DFT results

At the revPBE level, SrMg3SiN4 in No. 88 shows a cell volume per atom of 13.0 Å3/atom. Measurements on it find a volume of 12.40 Å³/atom (293 K, diffraction).
At the optB88-vdW level, thallium vanadium sulfide in No. 217 shows a cell volume per atom of 27.3 Å3/atom. When Tl3VS4 (I-43m) is measured, the volume is 26.41 Å³/atom (diffraction).
At the optB86b-vdW level, PbVO3Cl in No. 62 shows a cell volume per atom of 15.8 Å3/atom.
According to PBEsol, spinel zinc manganite has a cell volume per atom of 10.6 Å3/atom. Experimentally, it has a volume of 10.80 Å³/atom (diffraction).
At the r2SCAN level, RbBa2P5O15 in Pc shows a cell volume per atom of 15.2 Å3/atom. In experiments on it, the volume is 14.94 Å³/atom (173 K, diffraction).
At the PBEsol level, chromium hexacarbonyl in No. 62 shows a cell volume per atom of 18.3 Å3/atom. In experiments on it, the volume is 15.90 Å³/atom (diffraction).
According to rVV10, TiB in Pnma has a cell volume per atom of 10.7 Å3/atom. When TiB (Pnma) is measured, the volume is 10.67 Å³/atom (diffraction).
According to LAK, ZrAu2 in No. 139 has a cell volume per atom of 19.8 Å3/atom.
According to optB86b-vdW, strontium tetraborate in No. 31 has a cell volume per atom of 8.4 Å3/atom. Experimentally, it has a volume of 8.42 Å³/atom (diffraction).
According to r2SCAN, rock-salt lanthanum monoselenide in No. 225 has a cell volume per atom of 28.5 Å3/atom. Experiment gives it a volume of 27.65 Å³/atom (diffraction).
According to rVV10, Ti5Ge3 in No. 193 has a cell volume per atom of 16.4 Å3/atom. When it is measured, the volume is 16.06 Å³/atom (diffraction).
At the r2SCAN level, CsTa3O6(SeO3)2 in No. 164 shows a cell volume per atom of 15.8 Å3/atom. In experiments on it, the volume is 15.47 Å³/atom (293 K, diffraction).
At the vdW-DF-cx level, Pb3(B3O7)(NO3) in No. 62 shows a cell volume per atom of 13.5 Å3/atom. Experimentally, it has a volume of 13.46 Å³/atom (293 K, diffraction).
According to r2SCAN+D3, Mg10Si3O14(OH)4 in Pnn2 has a cell volume per atom of 8.8 Å3/atom. In the lab, it shows a volume of 8.94 Å³/atom (diffraction).
At the revPBE+D3 level, cubic Laves phase yttrium dialuminide shows a cell volume per atom of 19.4 Å3/atom.
According to vdW-DF3-opt2, kyawthuite (BiSbO4) in C2/c has a cell volume per atom of 13.2 Å3/atom. Measurements on BiSbO4 (C2/c) find a volume of 12.86 Å³/atom (293 K, diffraction).
At the rVV10 level, β-RuP4 in P-1 shows a cell volume per atom of 16.3 Å3/atom. Experimentally, RuP4 (P-1) has a volume of 15.44 Å³/atom (diffraction).
At the BLYP level, Rb3Sb2Br9 in No. 164 shows a cell volume per atom of 43.0 Å3/atom. Experimentally, it has a volume of 37.89 Å³/atom (diffraction).
At the vdW-DF-cx level, zirconium triiodide in No. 59 shows a cell volume per atom of 36.7 Å3/atom. As measured, ZrI3 (P63/mcm) has a volume of 37.78 Å³/atom (diffraction).
According to vdW-DF3-opt2, orthorhombic silver sulfate has a cell volume per atom of 13.7 Å3/atom. Experiment gives Ag2SO4 (Fddd) a volume of 13.40 Å³/atom (diffraction).
At the r2SCAN+rVV10 level, stannite copper zinc germanium selenide shows a cell volume per atom of 21.5 Å3/atom. When it is measured, the volume is 21.73 Å³/atom (diffraction).
At the r2SCAN level, bixbyite-type thallium(III) oxide shows a cell volume per atom of 15.0 Å3/atom. When Tl2O3 (Ia-3) is measured, the volume is 14.65 Å³/atom (diffraction).
At the r2SCAN+D4 level, chromium germanium carbide MAX phase shows a cell volume per atom of 11.6 Å3/atom.
At the PBE level, Rb(H2SeO3)(HSeO3) in No. 19 shows a cell volume per atom of 15.3 Å3/atom. When Rb(H2SeO3)(HSeO3) (P212121) is measured, the volume is 13.84 Å³/atom (diffraction).
At the AM05 level, europium phosphate in No. 14 shows a cell volume per atom of 12.0 Å3/atom. Experimentally, it has a volume of 11.57 Å³/atom (diffraction).
At the BEEF-vdW level, CdI2-type GeI2 in P-3m1 shows a cell volume per atom of 40.5 Å3/atom. In the lab, GeI2 (P-6m2) shows a volume of 32.94 Å³/atom (diffraction).
At the PET-MAD (a learned potential that was trained on r2SCAN), at its own relaxed structure and not DFT's level, silicon tetraiodide in No. 205 shows a cell volume per atom of 44.8 Å3/atom. Measurements on SiI4 (Pa-3) find a volume of 42.98 Å³/atom (diffraction).
According to vdW-DF3-opt2, Mg3Al2Si3O12 garnet has a cell volume per atom of 9.5 Å3/atom. Experiment gives Mg3Al2Si3O12 (Ia-3d) a volume of 9.40 Å³/atom (298 K, diffraction).
At the MACE-MPA-0 (a learned potential that was trained on PBE), at its own relaxed structure and not DFT's level, C15 ScIr2 in No. 227 shows a cell volume per atom of 16.8 Å3/atom. In experiments on ScIr2 (Fd-3m), the volume is 16.53 Å³/atom (diffraction).
At the HSE06 level, thallium(I) oxide in No. 166 shows a cell volume per atom of 24.2 Å3/atom. Measurements on Tl2O (R-3m) find a volume of 22.51 Å³/atom (diffraction).
At the AM05 level, antifluorite magnesium plumbide shows a cell volume per atom of 26.8 Å3/atom. When it is measured, the volume is 26.62 Å³/atom (diffraction).
At the r2SCANh level, Mg2Cu in No. 70 shows a cell volume per atom of 17.8 Å3/atom. Measurements on it find a volume of 18.22 Å³/atom (diffraction).